With GW (G0W0 from PBE), we obtain for rubidium fluoride (No. 225) a calculated energy band gap of 9.26 eV. Experimentally, it has a band gap of 10.35 eV (NaCl structure).
Calculations on GaAlAsSb (Pmm2) with r²SCAN yield a calculated direct gap Eg,dir of 0.688 eV.
With GGA-PBE, we obtain for BaMgC2O6 (R-3m) (+2.25% biaxial strain in the (10-10) plane, other dimensions held) (remark: without LO-TO splitting) a highest-frequency Γ mode without LO–TO splitting of 1402 cm-1.
With PET-OMAD-S (machine-learned potential), we obtain for MoCoSi (Amm2) (+1% uniaxial strain along [001]) an energy relative to the unstrained structure of 1.380 meV atom⁻¹ and an applied uniaxial stress (σ > 0 for tension) of 3.570 GPa.
With rev-vdW-DF2, we obtain for MoSeTe3Ti (No. 156) (-1.5% [11-20] uniaxial strain) an average lateral strain of 0.601 %.
Calculations on FeLi3O12V4 (No. 5) with PBE+U yield a volume per atom of 12.1 Å3/atom.
With CHGNet 0.3.0 (machine-learned potential), we obtain for BaNi10Zr (No. 191) ((0001) plane strained biaxially by +2%, remaining dimensions unchanged) an energy relative to the unstrained structure of 11.47 meV atom⁻¹ and an average in-plane stress (tensile positive) of 6.308 GPa.
Calculations on Sb16Te3 (No. 166) (+1% equibiaxial strain in (0001)) with PBE+D3(BJ) yield an a-axis length of 4.361 Å, a unit cell dimension c of 105.4 Å, a density ρ of 6.687 g/cm3, an average nearest-neighbour interatomic distance of 2.972 Å, a minimum distance from Te to its nearest neighbors of 3.027 Å and a distance from tellurium to the furthest atom in its first coordination sphere of 3.158 Å. In experiments on unstrained Sb16Te3 (R-3m), a = 4.282, c = 108.702 Å (powder, 90 K, diffraction).
With r²SCAN, we obtain for C2N3Ti5 (No. 12) ((001) plane strained biaxially by +1.5%, remaining dimensions unchanged) a N(E) within ~0.2 eV of EF of 0.346 states/eV per atom, an energy relative to the unstrained structure of 9.002 meV atom⁻¹ and an average in-plane stress (tensile positive) of 9.842 GPa.
Calculations on Ge2O8SiW (No. 71) (+1.2% equibiaxial strain in (001)) with PET-MAD-S 1.6 (machine-learned potential) yield an energy relative to the unstrained structure of 5.412 meV atom⁻¹ and an average in-plane stress (tensile positive) of 7.327 GPa.
With r²SCAN, we obtain for LuO7Si2Y (No. 5) (ε = +1.6% along [001], all other strain components zero) an average nearest-neighbour interatomic distance of 1.743 Å, a minimum distance from Y to its nearest neighbors of 2.247 Å and a distance from yttrium to the furthest atom in its first coordination sphere of 2.357 Å.
Calculations on AlInO3 (No. 8) with SevenNet-l3i5 (machine-learned potential) yield a ΔHf of -2.13 eV atom⁻¹.